Calculated properties

Crystal; Symmetry; System; Functional; Remark; Result; experiment
WMoO₆; Amm2; under an applied pressure of 4.5 GPa; vdW-DF2; doubtful; orientationally averaged effective hole mass (harmonic average) 1.757 mₑ; -
GdWFe₁₁; Imm2; -; PBE+U; -; enthalpy of formation 0.0 eV/atom; -
Gd₂Pt₂In; Pbam; -; PBE+U; -; max. atomic spin moment m_s 6.920 μ_B; -
LiBiZr₂O₆; R3; -; MACE-MPA-0 (machine-learned potential); -; "single-crystal elastic constant C44 25.44 GPa; Voigt-Reuss-Hill Poisson ratio ν_VRH 0.316; speed of sound (longitudinal, polycrystalline) 4.656 km s⁻¹; transverse acoustic velocity v_T in polycrystalline form 2.416 km s⁻¹; Debye temperature Θ_D from the average sound velocity 334.7 K"; -
Mn₂Co₄SnSb; R3̄m; using the Mn₂Co₄GeSb cell parameters; DFT (LDA); -; total magnetic moment per atom 1.3 μB/atom; unstrained Co2MnSn0.5Sb0.5 (alloy, Fm-3m): saturation moment per atom 1.315 μB (5 K, SQUID)
Cs₂SnBrI₅; I4mm; -; PBE+D3; -; average volume per atom 45 Å³ per atom; -
w-BN; P63mc; -; PET-OMAD-S (machine-learned potential); -; min. optical phonon freq. at Γ (imag. as negative) 446.0 cm-1; -
PbGeSSe; Pm; (001) biaxial strain, ε = +2.4%; PBE0; -; calculated direct gap E_g,dir 1.998 eV; -
WMo₂N₃; C2/m; +4.5% [001]/[010] shear strain; DFT-PBE; -; "average nearest-neighbor distance 2.147 Å; smallest first-neighbour distance of tungsten 2.141 Å; largest W–ligand distance in the first coordination shell 2.215 Å"; -
Cd₃Mg₅S₈; P3m1; -; PET-MAD-S 1.6 (machine-learned potential); -; min. optical phonon freq. at Γ (imag. as negative) 24.58 cm-1; -
MnIrGa₂; P4/mmm; +1% strain along [100], no Poisson relaxation; DFT-PBEsol; -; "average nearest-neighbor distance 2.604 Å; smallest first-neighbour distance of iridium 2.612 Å; largest Ir–ligand distance in the first coordination shell 3.241 Å"; -
zirconium silicon telluride; P4/nmm; -; PET-OMat-S+D3(BJ) (machine-learned potential); without LO-TO splitting; top zone-centre optical mode 348 cm-1; -